Calculated properties

| compound | space group | functional | remark | result | experimental value |
|---|---|---|---|---|---|
| zinc phosphorus trisulfide | #12 | HSE06 | - | computed smallest direct gap 3.66 eV; ρ 2.85 g/cm3; energy relative to competing phases 15 meV atom⁻¹ | density = 3.207 g/cm³ (monoclinic, calculated from X-ray cell) |
| Sn2Ge5Te2I10 | P-3m1 | HSE06 | - | computed smallest direct gap 0.79 eV | - |
| LiCaSb | #62 | r2SCAN | - | computed smallest direct gap 1.00 eV | - |
| BaZn(SeO3)2 | #11 | PBE | - | computed smallest direct gap 4.01 eV | - |
| Sr3Mn3Mo2O12 | P1 | r²SCAN+U | - | computed smallest direct gap 1.30 eV | - |
| AcSn2Br7 | #9 | HSE06 | - | computed smallest direct gap 3.65 eV | - |
| Ag2PbGeSe4 | #23 | HSE06 | - | computed smallest direct gap 1.03 eV | - |
| RbCu2TaSe4 | #40 | PBE | - | computed smallest direct gap 1.75 eV | - |
| ErZnF5 | C2/c | HSE06 | 4f levels left out | computed smallest direct gap 7.04 eV | - |
| BaSr(CO3)2 | #160 | HSE06 | - | computed smallest direct gap 6.36 eV | - |
| cesium triiodide | #62 | HSE06 | - | computed smallest direct gap 2.76 eV | band gap = 1.79 eV (single crystal) |
| magnesium heptaboride | #74 | r2SCAN | - | computed smallest direct gap 2.01 eV | - |
| LaGeCl7 | #147 | HSEsol | - | computed smallest direct gap 5.98 eV; ρ 2.02 g/cm3; energy relative to competing phases 63 meV atom⁻¹ | - |
| Li2InAlS4 | #82 | HSE06 | - | computed smallest direct gap 4.08 eV | - |
| defect chalcopyrite mercury thiogallate | #82 | HSE06 | - | computed smallest direct gap 2.70 eV | smallest direct gap = 2.84 eV |
| NaLuBr4 | #13 | HSE06 | - | computed smallest direct gap 5.46 eV | - |
| LiTlMgTe2 | I-4m2 | HSE06 | - | computed smallest direct gap 2.68 eV | - |
| lithium iron(III) oxide | #58 | HSE06 | - | computed smallest direct gap 2.65 eV; ρ 4.55 g/cm3 | LiFeO2 (cubic, Fm-3m): density = 4.368 g/cm³ (single crystal) |
| cesium hexafluorogermanate | #225 | HSE06 | - | computed smallest direct gap 8.86 eV | - |
| K2MgZnF6 | #123 | HSE06 | - | computed smallest direct gap 8.10 eV; ρ 3.54 g/cm3; energy relative to competing phases 1 meV atom⁻¹ | - |
| Ba3CuIrO6 | #15 | r2SCAN | - | computed smallest direct gap 0.41 eV | - |
| dicalcium manganate | #139 | r²SCAN+U+rVV10 | - | computed smallest direct gap 1.45 eV | - |
| HfOSe | #166 | HSE06 | - | computed smallest direct gap 2.82 eV | - |
| Cs5GdSe4 | #115 | PBE | - | computed smallest direct gap 1.70 eV | - |